{"formula": "In2AlN3", "sg": "P3m1", "xc": "HSE06 hybrid DFT", "atomic volume [A^3/atom]": 13.7}
{"formula": "ThCdK2S4", "sg": "#10", "xc": "r2SCAN meta-GGA", "atomic volume [A^3/atom]": 26.6}
{"formula": "Mo5Ta", "sg": "#164", "xc": "HSE06 hybrid DFT", "atomic volume [A^3/atom]": 15.8}
{"formula": "Ga2MgTe2Se2", "sg": "#5", "xc": "WC", "atomic volume [A^3/atom]": 28.6}
{"formula": "Al6RhIrTi", "sg": "#99", "xc": "MS-PBEl", "atomic volume [A^3/atom]": 17.7}
{"formula": "ZnSiAs2", "sg": "#160", "xc": "r2SCAN meta-GGA", "atomic volume [A^3/atom]": 21.8}
{"formula": "LiGaI4", "sg": "I-4", "xc": "GGA-PBEsol", "remark": "doubtful: it relaxed to a cell whose proportions differ from the given one's by over 8%", "atomic volume [A^3/atom]": 38.9}
{"formula": "Sn2Te3", "sg": "#166", "xc": "r²SCAN+rVV10", "atomic volume [A^3/atom]": 31.7}
{"formula": "GaIn5N6", "sg": "#10", "xc": "MACE-MPA-0 (machine-learned potential)", "atomic volume [A^3/atom]": 12.4}
{"formula": "NiNb5", "sg": "#65", "case": "at 20 GPa", "xc": "vdW-DF3-opt1", "atomic volume [A^3/atom]": 15.0, "measured": "NiNb5 (Fd-3m) at ambient pressure: volume = 16.44 Å³/atom (diffraction)"}
{"formula": "AlInB2P4", "sg": "#6", "xc": "PET-OMat-S (machine-learned potential)", "atomic volume [A^3/atom]": 17.2}
{"formula": "NaS3", "sg": "#44", "xc": "r2SCAN meta-GGA", "atomic volume [A^3/atom]": 23.3}
{"formula": "PtHf3Se8", "sg": "#164", "case": "(0001)-plane biaxial strain: -0.8%", "xc": "rVV10", "atomic volume [A^3/atom]": 24.7}
{"formula": "ZnCdMgS3", "sg": "#8", "xc": "r2SCAN meta-GGA", "atomic volume [A^3/atom]": 22.4}
{"formula": "In4GaP4As", "sg": "I-4m2", "case": "at 1 GPa", "xc": "r2SCAN meta-GGA", "atomic volume [A^3/atom]": 24.8}
{"formula": "AlGa2P2As", "sg": "#164", "xc": "r2SCAN meta-GGA", "atomic volume [A^3/atom]": 17.3}
{"formula": "MoWS3Te", "sg": "#156", "xc": "rVV10", "atomic volume [A^3/atom]": 20.3}
{"formula": "MoTi5", "sg": "#164", "xc": "GGA-PBEsol", "atomic volume [A^3/atom]": 16.0}
{"formula": "AgAuCaBa", "sg": "#38", "xc": "r²SCAN+SOC", "atomic volume [A^3/atom]": 30.3}
{"formula": "MoW", "sg": "#227", "xc": "GAM", "atomic volume [A^3/atom]": 15.8}
{"formula": "Ga2Hf5C3", "sg": "#166", "case": "at 8 GPa", "xc": "GGA-PBEsol", "atomic volume [A^3/atom]": 14.5}
{"formula": "open-framework Si (Si24)", "sg": "Cmcm", "case": "-0.8% uniaxial strain along [010]", "xc": "DFT-LDA", "atomic volume [A^3/atom]": 21.1, "measured": "unstrained Si (Fd-3m): volume = 20.02 Å³/atom (298 K, diffraction)"}
{"formula": "L12 Pd3Pt", "case": "(001)-plane biaxial strain: -1%", "xc": "SCAN", "atomic volume [A^3/atom]": 14.6}
{"formula": "RhCdF6", "sg": "#148", "xc": "HSE06 hybrid DFT", "atomic volume [A^3/atom]": 14.8}